First-principles data

optB88-vdW run on Nb6C5N (C2/m, no. 12) (remark: doubtful: it includes the strain energy of another functional's geometry) finished: E_form = -0.71 eV/atom
PBEsol run on Cd3S2Se (P3m1, no. 156), uniaxially strained by +1% along [0001] finished: average strain perpendicular to the loading direction = -0.308 %
WC run on perovskite KZnF3 (Pm-3m) finished: ν_VRH = 0.302, longitudinal sound speed in the polycrystalline material = 5.635 km/s, transverse sound velocity vt of the polycrystalline aggregate = 2.998 km/s, elastic Debye temperature θD = 420.5 K; vs experiment: Poisson's ratio = 0.289 (perovskite, 295 K, Hill average of measured single-crystal constants, ultrasonic pulse), longitudinal speed of sound = 5.733 km/s (cubic perovskite, 295 K, isotropic Hill average of measured single-crystal elastic constants, ultrasonic pulse), transverse speed of sound = 3.121 km/s (cubic perovskite, 295 K, isotropic Hill average of measured single-crystal elastic constants, ultrasonic pulse), Debye temperature = 437 K (from elastic constants, quoted as experimental)
LDA run on ScGaN2 (P3m1), +2% biaxial strain in the (11-20) plane finished: calculated minimum direct band gap = 1.935 eV
PBEsol0 run on cubic RbCdF3 (Pm-3m), on the lattice of CsCdF3 finished: calculated band gap Eg = 5.27 eV
PET-MAD-S 1.6+D3(BJ) (machine-learned potential) run on HfZr2S3Se3 (P3m1, no. 156), uniaxially strained by -1.5% along [11-20] finished: total energy per atom referenced to zero strain = 2.103 meV atom⁻¹, uniaxial stress (tension positive) = -1.880 GPa
PBEsol run on Ru2P (Fm-3m, no. 225) finished: volume = 13.8 Å³/atom; vs experiment: Ru2P (Pnma): volume = 13.09 Å³/atom (diffraction)
PBEsol run on NbWMo3 (Fmm2, no. 42), biaxial ε∥ = +1%, (001) plane (remark: doubtful) finished: total energy per atom referenced to zero strain = 3.940 meV atom⁻¹
PBEsol run on 3C-SiC (F-43m) finished: energy relative to the P63mc phase = 1.11 meV atom⁻¹
PBE+U run on AgFe5O8 (Pmna, no. 53) finished: net spin moment = 0.36 μ_B/atom
GW (G₀W₀@LDA) run on tausonite (SrTiO3), biaxial ε∥ = +4.5%, (001) plane finished: calculated band gap Eg = 3.07 eV; vs experiment: unstrained SrTiO3 (Pm-3m): band gap = 3.2 eV (powder, photoelectrochemical photocurrent spectrum)
PBE+D3 run on SnSSe (P2/m, no. 10), uniaxially strained by +2% along [001] (remark: without LO-TO splitting) finished: highest optical phonon frequency at Γ = 293 cm⁻¹